DFT results

Task: estimate the PET-OMat-S (machine-learned potential) result for CsRbCd2F6 (Fm-3m) (+2% uniaxial strain along [111], other dimensions held).
Answer: E_strained − E_unstrained 1.763 meV atom⁻¹ and tension-positive uniaxial stress 1.501 GPa

Task: estimate the DFT-PBEsol result for Fe₇Co (Im-3m, no. 229) (-3% uniaxial strain along [110]).
Answer: net spin moment 2.25 μB/atom

Task: estimate the DFT-r2SCAN result for CsPbI₂Br (Pmmm, no. 47) (started as Pmmm) (remark: doubtful: it includes the strain energy of another functional's geometry).
Answer: ΔEf -1.37 eV/atom

Q: What does DFT-r2SCAN give for In3BP4 (P-43m)?
A: The ΔEf is -0.19 eV/atom.

Task: estimate the SevenNet-0 (machine-learned potential) result for Sc2InGaO6 (Cm).
Answer: bulk modulus 128 GPa

Task: estimate the MACE-MPA-0 (machine-learned potential) result for TeMoO₆ (P4mm, no. 99) (remark: without LO-TO splitting).
Answer: highest phonon wavenumber at q = 0 (without LO–TO splitting) 851 1/cm

Q: What does DFT-PBEsol give for ordered ZnS₀.₅Te₀.₅ (P-4m2, no. 115) (-3% biaxial strain in the (001) plane, other dimensions held)?
A: The E_strained − E_unstrained is 21.49 meV atom⁻¹ and the mean in-plane stress (negative in compression) is -4.797 GPa.

Q: What does DFT-PBEsol give for ordered HgS₀.₅Se₀.₅ (P-4m2, no. 115) (+1% biaxial strain in the (001) plane, other dimensions held) (remark: doubtful: it includes the strain energy of another functional's geometry)?
A: The E_strained − E_unstrained is 12.92 meV atom⁻¹.

Q: What does DFT (LDA) give for a two-dimensional structure of WTe₂?
A: The electron work function is 4.53 eV.

Task: estimate the PBE+D3(BJ) result for SbNbS4 (P-6m2) (+1% biaxial strain in the (0001) plane).
Answer: lowest zone-centre optic mode frequency (negative when imaginary) 24.25 1/cm

Q: What does MACE-MPA-0 (machine-learned potential) give for NiAl₂ (P-3m1, no. 164)?
A: The volume per atom is 13.8 Å^3/atom.

Q: What does DFT (LDA) give for BaSnS₂ (R-3m, no. 166)?
A: The volume per atom is 27.2 Å^3/atom.
As measured, BaSnS2 (P21/c) has a volume of 28.57 Å³/atom (diffraction).

Q: What does DFT-PBE give for a two-dimensional structure of WSeTe (remark: doubtful)?
A: The VBM depth below vacuum is 4.59 eV.

Q: What does DFT-PBEsol give for ZrPt₃Si₄ (Pm, no. 6) (-3% biaxial strain in the (001) plane)?
A: The density of states within about 0.2 eV of the Fermi energy is 0.520 states/eV per atom, the E_strained − E_unstrained is 16.19 meV atom⁻¹ and the mean in-plane stress (negative in compression) is -5.671 GPa.

Q: What does DFT-r2SCAN give for Hf3Nb2N5 (R-3m) (at 3 GPa)?
A: The volume per atom is 11.1 Å^3/atom.

Task: estimate the DFT-PBE result for CSi9 (I-4m2).
Answer: ΔEf 0.17 eV/atom

Task: estimate the PET-OMAD-S (machine-learned potential) result for AlB2-type CaSi2 (P6/mmm).
Answer: volume per atom 19.8 Å^3/atom
As measured, CaSi2 (P-3m1) has a volume of 22.25 Å³/atom (diffraction).

Task: estimate the DFT-r2SCAN result for CsGaVO4 (Imm2).
Answer: net spin moment 0.00 μB/atom

Task: estimate the HSE06@PBE result for Na₂In₂GeS₆ (Cc, no. 9) (+1.5% uniaxial strain along [100]).
Answer: computed energy band gap 3.21 eV
In the lab, unstrained Na2In2GeS6 (Cc) shows a band gap of 3.17 eV (powder, 298 K, UV-vis diffuse reflectance).

Q: What does DFT-PBEsol give for MnCo₆Pt (P4/mmm, no. 123) (+1.5% biaxial strain in the (100) plane) (remark: doubtful)?
A: The largest atomic spin magnetic moment is 1.730 μ_B.

Task: estimate the DFT-r2SCAN result for wurtzite MgSe.
Answer: ΔEf -1.47 eV/atom
When MgSe (phase not stated) is measured, the formation enthalpy is -65.2 kcal/mol (298 K).

Q: What does CHGNet 0.3.0 (machine-learned potential) give for BeTeO₄ (I-4, no. 82) (+5.4% shear strain between [100] and [001])?
A: The E_strained − E_unstrained is 0.557 meV atom⁻¹ and the shear stress τ is 0.304 GPa.

Task: estimate the DFT-PBE result for BaZrTe₃ (P6₃/mmc, no. 194).
Answer: ρ 5.784 g cm⁻³, average nearest-neighbor distance 3.109 Å, a-axis length 7.808 Å, c-axis length 6.649 Å and mean bond length between the Te site and its 2 nearest neighbours 2.910 Å

Task: estimate the LAK result for Ta₂O₅ (I4/mmm, no. 139) (remark: doubtful: it includes the strain energy of another functional's geometry).
Answer: ΔEf -3.05 eV/atom
Experiment gives Ta2O5 (phase not stated) a formation enthalpy of -489 kcal/mol (298 K).